## MnCoNiAl in P4mm, +0.75% shear strain between [110] and [001]
RPBE results
magnetic moment per atom: 1.15 μB per atom
measured: unstrained MnCoNiAl (alloy, Pm-3m): saturation moment per atom = 1.17 μB (0 K, VSM at 1.5 T)

## iron telluride (FeTe), atomically thin sheet
LDA results
magnetic moment per atom: 0.99 μB per atom

## Sn₆Mn₆Mg in #191
PBE results
magnetic moment per atom: 1.08 μB per atom

## CuNd₂S₄ in #139
r2SCAN results
magnetic moment per atom: 0.87 μB per atom

## WVS₄ in #164
r2SCAN results
magnetic moment per atom: 0.16 μB per atom

## barium manganate(V) (Ba₃Mn₂O₈) in #166, +1.5% axial strain in the [0001] direction
HSE06 results
magnetic moment per atom: 0.31 μB per atom

## Gd3Pt4Ge4 in I-43m
PBE+U results
magnetic moment per atom: 1.99 μB per atom

## VWS₂Te₂ in #187, lattice fixed to that of WMoS₂Te₂
PBE results
magnetic moment per atom: 0.16 μB per atom

## Ni₂FeK₃F₉ in #194
r2SCAN results
magnetic moment per atom: 0.00 μB per atom

## NiCoK₂O₄ in #164
rSCAN results
magnetic moment per atom: 0.63 μB per atom

## MnGeSeTe in #160
PBEsol results
remark: not the ground state
magnetic moment per atom: 1.20 μB per atom

## Co₃Pd₃GeSi₂ in #174, ferromagnetic
r2SCAN results
magnetic moment per atom: 0.41 μB per atom

## L10 PtCo, ferromagnetic
r2SCAN results
magnetic moment per atom: 1.21 μB per atom
measured: PtCo (P4/mmm): net moment = 1.2 μB/atom

## NiCo₆Fe₇ in #10
PBEsol results
magnetic moment per atom: 2.20 μB per atom

## Ag4Mn3NiO8 in C2/m
r2SCAN results
magnetic moment per atom: 0.81 μB per atom

## Bi₄AgNd₂Li in #115
PBE results
magnetic moment per atom: 0.83 μB per atom

## NiPt₅Mn₆ in #47
SCAN results
magnetic moment per atom: 2.29 μB per atom

## K3NiCrO4 in Cmcm
PBE+U results
magnetic moment per atom: 0.33 μB per atom

## FeNiB2 in Amm2, +0.75% shear strain between [001] and [010]
WC results
magnetic moment per atom: 0.23 μB per atom

## VMnPAs in #156
WC results
magnetic moment per atom: 0.39 μB per atom

## Co₆WAl in #187
r2SCAN results
remark: doubtful
magnetic moment per atom: 0.72 μB per atom

## FeAu₂ScO₄ in #12, +1% isotropic strain within the (001) plane
PBE0 results
magnetic moment per atom: 0.00 μB per atom

## Zr6MnTe2 in P-62m
r2SCAN results
magnetic moment per atom: 0.23 μB per atom

## Mn₄Li₃NaO₈ in #12
r2SCAN results
magnetic moment per atom: 0.00 μB per atom

## Ni₂FeCo in #99, +2% axial strain in the [001] direction
r2SCAN results
magnetic moment per atom: 1.52 μB per atom

## Pd₂Co₃ in #139, AFM, alternating (110) planes
PBEsol results
magnetic moment per atom: 0.00 μB per atom

## Fe2PtPd in Pmmm, on the lattice of Fe2PtNi
WC results
magnetic moment per atom: 1.53 μB per atom

## V3PdZn8 in P4/mmm
PBE results
remark: not the ground state; doubtful
magnetic moment per atom: 0.03 μB per atom

## SnCdCu₂O₄ in #164, under an applied pressure of 16 GPa
PBE+U+D3(BJ) results
magnetic moment per atom: 0.00 μB per atom

## TiVHf₂O₈ in #25
PBEsol results
magnetic moment per atom: 0.08 μB per atom

## MnCdTe₂ in #65, +1% isotropic strain within the (100) plane
PBEsol results
magnetic moment per atom: 0.00 μB per atom

## Fe2SeTe in Pmmn, -2.4% uniaxial strain along [001], other dimensions held
PBEsol results
magnetic moment per atom: 0.71 μB per atom